compound  space group  case  functional  result  experimental value
orthoferrite SmFeO3  Pnma  -  DFT (r2SCAN)  ΔE_f -2.78 eV per atom  formation enthalpy -1355 kJ/mol, or -2.809 eV/atom (298.15 K, solid-state electrochemical cells and DSC)
Ti3Nb2Ge3(11-22) surface  P63/mcm, No. 193  -  DFT (r2SCAN)  E_surf 1.91 J/m2  -
Cu2HgSiTe3Se  Cm, No. 8  -  DFT (r2SCAN)  density 6.39 g cm⁻³; decomposition energy ΔE_d (compound minus competing phases) 26 meV per atom; energy of cohesion 2.97 eV per atom  -
Sc5SbSe4  R-3m  -  r²SCAN+rVV10  density 5.13 g cm⁻³; decomposition energy ΔE_d (compound minus competing phases) 44 meV per atom; energy of cohesion 5.15 eV per atom; total density of states (TDOS) at E_F 0.48 per eV per atom  -
NaLaO2  R-3m  -  hybrid DFT (HSE06)  E (HSE06) 91 GPa; shear elastic modulus 36 GPa; B 70 GPa; T_D 351 K  -
Ti4PdCu  Cmmm  -  DFT (r2SCAN)  density 6.39 g cm⁻³; decomposition energy ΔE_d (compound minus competing phases) 10 meV per atom; energy of cohesion 4.73 eV per atom; total density of states (TDOS) at E_F 0.60 per eV per atom  -
Mn3GaC  Pm-3m  -  DFT (r2SCAN)  cell volume per atom 12.6 Å3/atom  volume 11.83 Å³/atom (diffraction)
CaCd2As2  P-3m1, No. 164  -  r²SCAN+rVV10, quasi-harmonic to first order  mean linear thermal expansion coefficient at 300 K from r2SCAN 14.3 10⁻⁶/K; mean α_L (r²SCAN, 300–1000 K) 14.7 10⁻⁶/K; thermodynamic Gruneisen parameter γ_th at T = 300 K from the r2SCAN meta-GGA 1.45; r2SCAN thermal pressure coefficient at 300 K 2.43 MPa/K  -
orthorhombic MgGeN2  Pna21  -  hybrid DFT (HSE06)  calculated direct band gap 4.11 eV; calculated electronic band gap E_g with SOC included 4.11 eV  MgGeN2 (Pna21): band gap 4.28 eV (film, optical transmittance)
Mg6Al7  R-3m, No. 166  -  DFT (r2SCAN)  shear elastic modulus 26 GPa; Young's modulus 68 GPa  -
Nb3Ga2C  P4132, No. 213  -  DFT (r2SCAN)  ΔE_f -0.52 eV per atom  -
arcanite (potassium sulfate)  -  -  DFT (r2SCAN)  magnetization M 0.00 μB per atom  -
Y2ScFeGe3  C2/m, No. 12  -  DFT (r2SCAN)  cell volume per atom 20.1 Å3/atom  -
Zn2Cr3O8  P63mc  -  hybrid DFT (HSE06)  calculated direct band gap 2.02 eV; density 5.10 g cm⁻³; decomposition energy ΔE_d (compound minus competing phases) 120 meV per atom  -
ordered Pd2Sn0.5Si0.5  Pnma, No. 62  -  r²SCAN+rVV10  magnetization M 0.00 μB per atom  -
CuTaO3  C2/m, No. 12  -  DFT (r2SCAN)  cell volume per atom 13.7 Å3/atom  -
Na4B2O5  C2/c, No. 15  -  DFT (r2SCAN)  magnetization M 0.00 μB per atom  -
BiScO3  R3c  -  r²SCAN+rVV10  cell volume per atom 13.6 Å3/atom  BiScO3 (C2): volume 13.73 Å³/atom (diffraction)
TlBi2F7(110) surface  Cmmm, No. 65  -  r²SCAN+rVV10  E_surf 0.33 J/m2  -
Ti6AuGa5  Immm, No. 71  -  DFT (r2SCAN)  density 7.33 g cm⁻³; decomposition energy ΔE_d (compound minus competing phases) -4 meV per atom; energy of cohesion 4.33 eV per atom; total density of states (TDOS) at E_F 0.45 per eV per atom  -
Ba2Nb2O7  Cmcm  (010) surface  DFT (r2SCAN)  E_surf 0.31 J/m2  -
cesium tetrafluorobromate  Immm, No. 71  -  hybrid DFT (HSE06)  calculated band gap 5.09 eV  -
K3Ir2H9  P63/mmc, No. 194  -  DFT (r2SCAN)  reaction energy for H2 evolution 0.65 eV per molecule; first-step weight loss due to H2 release 0.59 %  -
Mn2CoPb  Imm2, No. 44  -  DFT (r2SCAN)  density 9.61 g cm⁻³; decomposition energy ΔE_d (compound minus competing phases) 377 meV per atom; energy of cohesion 3.29 eV per atom; total density of states (TDOS) at E_F 0.57 per eV per atom  -